Calculated properties

At the HSE06 level, Li4N2Sr [I41/amd] shows a calculated electronic band gap of 1.8 eV.

According to r2SCAN, CaScAgAu [P4mm] has a calculated electronic band gap of 0.0 eV.

At the HSE06 level, Gd(SO4)Cl [P21/c] shows a calculated electronic band gap of 6.0 eV.

At the r2SCAN+rVV10 level, Ag3Cl4Na [I-42m] shows a calculated electronic band gap of 1.8 eV.

At the r2SCAN+U level, Mg14ZnVO16 [P4/mmm] shows a calculated electronic band gap of 2.2 eV.

At the HSE06 level, K3ScSb2S6 [C2/m] shows a calculated electronic band gap of 2.1 eV.

At the r2SCAN level, Au3Pd3Y2 [R32] shows a calculated electronic band gap of 0.0 eV.

According to HSE06, Lu(OH)2Cl [Pnma] has a calculated electronic band gap of 6.4 eV.

According to HSE06, Y6CdSi2S14 [P3] has a calculated electronic band gap of 3.0 eV.

According to r2SCAN+rVV10, SnGeTeSe [R3m] has a calculated electronic band gap of 0.0 eV.

According to HSE06, NaNp2S3 [Immm] has a calculated electronic band gap of 0.0 eV.

According to HSE06, Y6CrGe2S14 [P1] has a calculated electronic band gap of 1.7 eV.

According to HSE06, Ca5Co2O12Sc2 [C2] has a calculated electronic band gap of 3.1 eV.

According to HSE06, KPdTl [P21/m] has a calculated electronic band gap of 0.0 eV.

At the HSE06 level, AgIn5Se8 [P-42m] shows a calculated electronic band gap of 1.2 eV. Measurements on it find a band gap of 1.1 eV (polycrystal, UV-vis absorption edge).

According to HSE06, Co3O6Y [C2/m] has a calculated electronic band gap of 4.2 eV.

According to r2SCAN, FeZn3Zr4 [P4/mmm] has a calculated electronic band gap of 0.0 eV.

At the HSE06 level, Ac2MnCrO6 [Cmmm] shows a calculated electronic band gap of 1.2 eV.

According to HSE06, AgAuC4F12O12S4 [C2/c] has a calculated electronic band gap of 2.0 eV.

According to HSE06, Ca2EuV2O8 [R-3m] has a calculated electronic band gap of 1.4 eV.

According to HSE06, AsCeS [Pnma] has a calculated electronic band gap of 0.0 eV.

According to r2SCAN+U, AcCo3F12Tl2 [R-3] has a calculated electronic band gap of 0.0 eV.

According to HSE06, AcCu2Ge2La [P-3m1] has a calculated electronic band gap of 0.0 eV.

According to HSE06, Ag5F8Na [C2] has a calculated electronic band gap of 1.6 eV.